Simulation summary

Q: What does DFT-PBEsol give for tricobalt tetrasulfide in I4_1/amd, tetragonal?
A: The electronic DOS in a window of about ±0.4 eV centered on the Fermi energy is 0.621 states/eV per atom.

As measured, bulk Ge2SSe (alloy, Pnma) has a band gap of 1.38 eV (polarised absorption and photoreflectance).
Task: estimate the HSEsol result for the (010) surface of Ge2SSe in Cm (7.7 Å film).
Answer: calculated band gap 1.2 eV